Simulation summary

| compound | symmetry | case | method | remark | highest optical phonon frequency at Γ [cm⁻¹] | observed |
|---|---|---|---|---|---|---|
| HgCdSeTe | R3m, rhombohedral | on the lattice of HgZnSeTe | PBEsol | without LO-TO splitting | 196 | - |
| WSSe | - | 2D sheet | MACE-MPA-0 (machine-learned potential) | without LO-TO splitting | 398 | - |
| Ba4CaSn5O15 | P4/mmm, tetragonal | - | rigid-ion Morse (force field) | without LO-TO splitting | 806 | - |
| wurtzite indium antimonide | - | +1.6% biaxial strain in the (0001) plane | PBE | without LO-TO splitting | 159 | unstrained InSb (zinc blende, F-43m): highest zone-centre phonon = 180 cm⁻¹ (Raman spectroscopy) |
| ordered Ge0.5Sn0.5S2 | I-4, tetragonal | - | PBEsol | without LO-TO splitting | 384 | - |
| TaC (tantalum carbide) | F-43m, cubic | - | PBEsol | without LO-TO splitting | 650 | - |
| MgPbSSe | R3m, rhombohedral | - | PBEsol | without LO-TO splitting | 235 | - |
| ScBa2BiO6 | P4/mmm, tetragonal | - | MACE-MPA-0 (machine-learned potential) | without LO-TO splitting | 567 | - |
| hexagonal-diamond germanium | P63/mmc, hexagonal | +1% uniaxial strain along [11-20] | PET-OMAD-S (machine-learned potential) | without LO-TO splitting | 283 | unstrained Ge (4-layer polytype, P63/mmc): highest zone-centre phonon = 299 cm⁻¹ (powder, Raman) |
| Al3SbAs2 | I-4m2, tetragonal | - | PET-MAD-S 1.6 (machine-learned potential) | without LO-TO splitting | 368 | - |
| ordered Ge0.5Si0.5O2 | C2221, orthorhombic | +2% uniaxial strain along [001], other dimensions held | PBEsol | without LO-TO splitting | 1100 | - |
| cubic tungsten trioxide | - | -1.6% uniaxial strain along [001] | SevenNet-l3i5 (machine-learned potential) | without LO-TO splitting | 662 | - |